Calculated properties

Q: What does AM05 give for fcc elemental tantalum?
A: The DOS near E_F (about ±0.2 eV) is 1.198 states/eV per atom and the ⟨v_F⟩ is 5.716 10⁵ m/s.

Q: What does PBEsol give for a sheet of TaS2 (+0.75% biaxial strain in its plane)?
A: The DOS near E_F (about ±0.2 eV) is 0.739 states/eV per atom, the energy difference ΔE with respect to the unstrained lattice is 1.737 meV atom⁻¹ and the mean normal membrane stress (tension positive) is 1.197 N/m.

Q: What does PBEsol give for ZrNb3 (space group Cmmm) (+2.4% biaxial strain in the (001) plane)?
A: The DOS near E_F (about ±0.2 eV) is 1.557 states/eV per atom, the ⟨v_F⟩ is 3.548 10⁵ m/s, the energy difference ΔE with respect to the unstrained lattice is 4.949 meV atom⁻¹ and the mean biaxial stress (tension positive) is 2.517 GPa.

Q: What does EAM (force field) give for cubic trinickel aluminide (Ni₃Al) (space group Fm-3m)?
A: The volume is 10.6 Å^3/atom.

Q: What does PET-OMat-S (machine-learned potential) give for tetragonal IrCo₂Ga₃ (space group P4/mmm) (at 9 GPa)?
A: The volume is 12.2 Å^3/atom.

Task: estimate the HSE06@PBE result for rhombohedral Ga₅AlP₂As₄ (space group R3) (at 4 GPa).
Answer: calculated lowest direct bandgap 1.822 eV

Q: What does PBEsol give for tetragonal La₂TiNiO₆ (space group P4/mmm)?
A: The magnetization M is 0.06 Bohr magnetons per atom.

Experiment gives unstrained LaAlO3 (rhombohedral perovskite, R-3c) a density of 6.51 g/cm³.
Task: estimate the PBEsol result for cubic perovskite lanthanum aluminium oxide (+3% equibiaxial strain in (110)).
Answer: mass density 6.338 g/cm3, average nearest-neighbor distance ⟨d_NN⟩ 2.054 Å, d_min(La–first shell) 2.626 Å, longest La bond length in the first coordination shell 2.747 Å and strain component in the direction normal to (110) -1.505 %

Task: estimate the PBE result for rhombohedral NiAg (space group R-3m) (+3% equibiaxial strain in (11-20)).
Answer: strain component in the direction normal to (11-20) -2.099 %

Experiment gives unstrained ZrS2 (phase not stated) a band gap of 1.68 eV (single crystal, 298 K, indirect, E perpendicular to c, optical transmission).
Task: estimate the PBEsol result for monoclinic zirconium disulphide (ZrS₂) (space group P2₁/c) (biaxially strained by +2.4% in the (001) plane, cell otherwise fixed).
Answer: calculated E_gap 0.68 eV

Task: estimate the r2SCAN result for orthorhombic HfZr₂GeO₈ (space group Amm2) (at 6 GPa).
Answer: lattice parameter a 3.552 Å, b-axis length 6.840 Å, lattice parameter c 10.49 Å, mass density 7.316 g/cm3, average nearest-neighbor distance ⟨d_NN⟩ 1.953 Å and d_min(Zr–first shell) 1.919 Å

Task: estimate the EAM (force field) result for orthorhombic TiTa (space group Cmmm) (+3% equibiaxial strain in (001)).
Answer: volume 18.5 Å^3/atom

Q: What does MACE-MPA-0 (machine-learned potential) give for rhombohedral BaSnTe₂ (space group R-3m)?
A: The bulk modulus B is 33 GPa.

Q: What does LDA give for trigonal MoVS₂Se₂ (space group P3m1) (biaxially strained by +2.4% in the (0001) plane, cell otherwise fixed)?
A: The magnetization M is 0.11 Bohr magnetons per atom.

Q: What does PBE0@PBE give for monoclinic ordered Sn₀.₂₅Ge₀.₇₅O₂ (space group C2/m) (biaxially strained by +1% in the (001) plane, cell otherwise fixed)?
A: The calculated lowest direct bandgap is 3.057 eV.

Q: What does LDA give for tetragonal MnPd₂Al (space group I4/mmm) (remark: not the ground state)?
A: The magnetization M is 0.00 Bohr magnetons per atom.

Task: estimate the PET-MAD-S 1.6 (machine-learned potential) result for hexagonal AlY₆Li (space group P-6m2).
Answer: formation enthalpy -0.02 eV atom⁻¹

When Ir (fcc, Fm-3m) is measured, the bulk modulus is 355 GPa.
Task: estimate the r2SCAN result for hexagonal close-packed iridium.
Answer: bulk modulus B 376 GPa

Task: estimate the PBEsol result for rhombohedral ScAl₃O₆ (space group R3) (+2.4% axial strain in the [0001] direction).
Answer: energy difference ΔE with respect to the unstrained lattice 5.124 meV atom⁻¹ and uniaxial stress (tension positive) 7.428 GPa

Q: What does SevenNet-0 (machine-learned potential) give for orthorhombic Ga₄P₂AsSb (space group Amm2) (-1.5% axial strain in the [100] direction)?
A: The volume is 23.2 Å^3/atom.

Experiment gives MgAg3 (Pm-3m) a volume of 17.34 Å³/atom (diffraction).
Task: estimate the PBE result for L12 MgAg3 (space group Pm-3m).
Answer: volume 18.0 Å^3/atom

Task: estimate the PBE result for orthorhombic CuGaAsCl (space group I2₁2₁2₁) (-2.4% equibiaxial strain in (100)).
Answer: longest Ga bond length in the first coordination shell 2.614 Å and strain component in the direction normal to (100) 2.350 %

Q: What does rSCAN give for orthorhombic BaSrZrTiO₆ (space group Pmm2)?
A: The electron effective mass is 2.21 m0.

Q: What does LDA give for tetragonal ordered SnSe₀.₅Te₀.₅ (space group P4/mmm)?
A: The volume is 27.9 Å^3/atom.